Calculated properties

- NaAg7Cr8Zr8S32 [Fmm2]: r²SCAN average volume per atom 21 Å³/atom
- rhombohedral magnesium zinc hafnium fluoride MgZn7Hf8F48 [R-3, #148]: PBE0 average volume per atom 16 Å³/atom
- triclinic thallium tin sulfide TlSnS3 [P-1, #2]: r²SCAN average volume per atom 28 Å³/atom
- USb2O6 [C2/m]: r2SCAN+U+rVV10 average volume per atom 15 Å³/atom [experiment: volume 14.96 Å³/atom (diffraction)]
- monoclinic Sr6Si2O [P21/c, #14]: r²SCAN average volume per atom 32 Å³/atom
- orthorhombic barium phosphide Ba3P4 [Fdd2, #43]: r²SCAN average volume per atom 30 Å³/atom [experiment: volume 29.74 Å³/atom (diffraction)]
- K3ScV2O8 [P-3m1]: r²SCAN average volume per atom 15 Å³/atom [experiment: volume 15.36 Å³/atom (293 K, diffraction)]
- hexagonal Co-Al compound Co2Al5 [P63/mmc, #194]: revTPSS average volume per atom 13 Å³/atom [experiment: volume 13.67 Å³/atom (diffraction)]
- YTe2S [Cmcm]: r2SCAN+D4 average volume per atom 27 Å³/atom
- β-SnB4O7: HSE average volume per atom 9 Å³/atom
- rhombohedral Sc2SiTe [R-3m, #166]: r²SCAN average volume per atom 23 Å³/atom
- half-Heusler ZrRuSb: r²SCAN average volume per atom 21 Å³/atom
- orthorhombic Y-Pd compound YPd [Cmcm, #63]: r²SCAN average volume per atom 22 Å³/atom
- orthorhombic rhodium tungsten selenide RhW7Se16 [Amm2, #38]: r2SCAN+rVV10 average volume per atom 21 Å³/atom
- Ti5NbC3 [C2/m]: r²SCAN average volume per atom 13 Å³/atom
- orthorhombic Sc2H3As3O9 [Pnma, #62]: r²SCAN average volume per atom 13 Å³/atom
- monoclinic PrAsO3 [P21/c, #14]: r2SCAN+rVV10 average volume per atom 14 Å³/atom
- CaMn23F48 [P1]: r2SCAN+U average volume per atom 13 Å³/atom
- RbPt2Te3 [R-3m]: r2SCAN+rVV10 average volume per atom 31 Å³/atom
- tetragonal gold indium telluride AuInTe2 [I-42d, #122]: r2SCAN+rVV10 average volume per atom 33 Å³/atom
- tetragonal Ba2CuO2Cl2 [I4/mmm, #139]: r2SCAN+rVV10 average volume per atom 20 Å³/atom
- rhombohedral yttrium tantalum nitride YTaN2 [R-3m, #166]: r²SCAN average volume per atom 12 Å³/atom
- tetragonal barium scandium oxide Ba3Sc2O6 [I4/mmm, #139]: r²SCAN average volume per atom 17 Å³/atom
- monoclinic scandium nickel germanide Sc2Ni2Ge [C2/c, #15]: r²SCAN average volume per atom 16 Å³/atom
- orthorhombic lanthanum indium germanide La3InGe [Fmm2, #42]: r²SCAN average volume per atom 31 Å³/atom
- orthorhombic Sr-Au compound Sr3Au11 [Immm, #71]: r²SCAN average volume per atom 22 Å³/atom
- LaAu [Pnma]: r²SCAN average volume per atom 28 Å³/atom
- orthorhombic BiSbO4 [Pnna, #52]: r2SCAN+rVV10 average volume per atom 13 Å³/atom [experiment: BiSbO4 (C2/c): volume 12.86 Å³/atom (293 K, diffraction)]
- monoclinic La16CuO16Se3S8 [Cm, #8]: r²SCAN average volume per atom 21 Å³/atom
- monoclinic Cu16Zn7GeSi8S32 [Cm, #8]: r2SCANh average volume per atom 18 Å³/atom
- BaDyCuTe3 [Cmcm]: r2SCAN+rVV10 average volume per atom 31 Å³/atom
- monoclinic strontium copper cobalt oxide Sr15Cu8CoO24 [C2, #5]: r2SCAN+U average volume per atom 14 Å³/atom